silver aluminum sulfide (AgAlS2) (R-3m), (0001) plane strained biaxially by +2% by WC → mean atomic volume 20 Å3/atom [measured: unstrained AgAlS2 (P3m1): volume 18.14 Å³/atom (diffraction)]
In3GaSb4 (Pmm2) by PET-MAD-S 1.6 (machine-learned potential) → mean atomic volume 33 Å3/atom
Ba2Ga2O5 (C2/m) by PBEsol → mean atomic volume 15 Å3/atom
NaLi3O2 (Pn-3m) by PBEsol → mean atomic volume 10 Å3/atom
Pt2AgS3 (P-3m1) by HSE06 → mean atomic volume 19 Å3/atom
ScIn3GaN5 (R3m), (0001) plane strained biaxially by -0.75% by PBEsol → mean atomic volume 14 Å3/atom
In3Ga2As5 (I-4m2) by PET-OMAD-S (machine-learned potential) → mean atomic volume 26 Å3/atom
TaNbTi2C2 (P3m1) by TPSS → mean atomic volume 13 Å3/atom
Zr2Mo3Al (R-3m) by BEEF-vdW → mean atomic volume 18 Å3/atom
InBr2Cl (C2) by r2SCAN+D4 → mean atomic volume 30 Å3/atom
Pb4GeCSn2 (R3m) by PBEsol → mean atomic volume 32 Å3/atom
SrMg3O4 (Pm-3m) by HSE06 → mean atomic volume 12 Å3/atom
VTiSn2C4 (P3m1) by PET-OMat-S (machine-learned potential) → mean atomic volume 14 Å3/atom
TaMo2 (P4/mmm) by PET-OMat-S (machine-learned potential) → mean atomic volume 16 Å3/atom
ZrTi2AlB (P4/mmm) by HSE06 → mean atomic volume 17 Å3/atom
SrRh2B2N (I4/mmm), 2.5 GPa by r²SCAN → mean atomic volume 12 Å3/atom